Calculations on Hf₃CBi (space group Cmcm, No. 63) with r²SCAN yield a net moment of 0.00 μB per atom.
With r²SCAN, we obtain for hexagonal Laves phase Be₂Fe a net moment of 0.71 μB per atom. Experiment gives it a saturation moment per atom of 0.65 μB (magnetization).
With HSE06+D3, we obtain for AuCu₂PS₄ (space group I4̄, No. 82) a net moment of 0.00 μB per atom.
With r²SCAN+U, we obtain for Mn₈Sb₁₆O₃₃ (space group Pm, No. 6) a net moment of 0.00 μB per atom.
Calculations on GeSiO4 (space group I41md) with HSE yield a net moment of 0.00 μB per atom.
With r²SCAN+rVV10, we obtain for gallium antimonate (space group P2₁2₁2, No. 18) a net moment of 0.00 μB per atom.
With r²SCAN, we obtain for CrNa₃O₄ (space group Pmn2₁, No. 31) (remark: the magnetic order is undecided) a net moment of 0.12 μB per atom.
Calculations on Zn₂AgLi₃Ge₂O₈ (space group P222, No. 16) with r²SCAN yield a net moment of 0.00 μB per atom.
Calculations on Ga₂Ag₃O₆ (space group C2/m, No. 12) with r²SCAN (remark: the magnetic order is undecided) yield a net moment of 0.08 μB per atom.
With r²SCAN, we obtain for Al₉Co₁₀Mn (space group I4/m, No. 87) (remark: the magnetic order is undecided) a net moment of 0.00 μB per atom.
With r²SCAN, we obtain for GaCo₃Fe₂ (space group P3̄m1, No. 164) a net moment of 1.67 μB per atom.
With GGA-PBEsol, we obtain for NiCoSi₂ (space group P2₁, No. 4) a net moment of 0.00 μB per atom.